DFT results

Calculations on the yttrium tantalate (100) surface in P21 (film 10.2 angstroms in thickness) with HSE06@PBE yield an E_vac − E_CBM of 3.16 eV.

Calculations on the Ga2LiNaTe4 (100) surface in I-4 (film 13.5 angstroms in thickness) with r2SCAN meta-GGA yield an E_vac − E_CBM of 3.70 eV.

With DFT (PBE), we obtain for the hexagonal-diamond germanium (10-10) surface in P63/mmc (3.5 Å film with H-terminated surfaces) an E_vac − E_CBM of 2.87 eV.

Calculations on the (11-20) surface of rhombohedral LaGaO3 in R-3c (8.4 Å film) with RPBE yield an E_vac − E_CBM of 3.13 eV.

Calculations on a 2D sheet of massicot (lead(II) oxide) (1-layer-thick film) with PBE+D3(BJ) yield an E_vac − E_CBM of 2.04 eV.

In experiments on BaSe (cubic, Fm-3m), the electron affinity is 0.95 eV (298 K). With r2SCAN+D3(BJ), we obtain for the rock salt barium selenide (001) surface (film 16.7 angstroms in thickness) an E_vac − E_CBM of 2.17 eV.

In the lab, GeS (Pnma) shows an electron affinity of 4.11 eV (photoemission ionisation energy minus band gap). Calculations on a 2D sheet of alpha-germanium monosulfide (1-layer-thick film) with rVV10 yield an E_vac − E_CBM of 3.37 eV.

Calculations on the thortveitite-type indium germanate (110) surface in C2/m (film 10.6 angstroms in thickness) with DFT (PBE) yield an E_vac − E_CBM of 5.88 eV.

Calculations on a 2D sheet of antimony telluride with AM05 yield an E_vac − E_CBM of 4.18 eV.

Measurements on AlAs (zincblende, F-43m) find an electron affinity of 3.5 eV (298 K). With DFT (PBEsol), we obtain for the aluminum arsenide (110) surface (film 16.1 angstroms in thickness) an E_vac − E_CBM of 4.45 eV.

With r2SCAN+rVV10, we obtain for a 2D sheet of zinc tungstate in C2/c (number of layers: 3) an E_vac − E_CBM of 4.30 eV.

With DFT-LDA, we obtain for the GaN2Sc (11-20) surface in P3m1 (film 8.4 angstroms in thickness) an E_vac − E_CBM of 2.59 eV.

In experiments on HfO2 (phase not stated), the electron affinity is 2.7 eV. With DFT (PBEsol), we obtain for the t-hafnium oxide (100) surface (film 5.3 angstroms in thickness) an E_vac − E_CBM of 2.10 eV.

In experiments on ZnTe (F-43m), the electron affinity is 3.5 eV (300 K). With DFT (PBE), we obtain for the wurtzite zinc telluride (11-20) surface (film 8.7 angstroms in thickness) an E_vac − E_CBM of 3.37 eV.

Experimentally, SnS2 (P-3m1) has an electron affinity of 4.2 eV. Calculations on a sheet of 2H-SnS2 in P-3m1 (4 layers) with DFT-LDA yield an E_vac − E_CBM of 5.56 eV.

With HSE06+D3(BJ), we obtain for the AlAsPTl (010) surface in Pm (film 18.7 angstroms in thickness) an E_vac − E_CBM of 4.20 eV.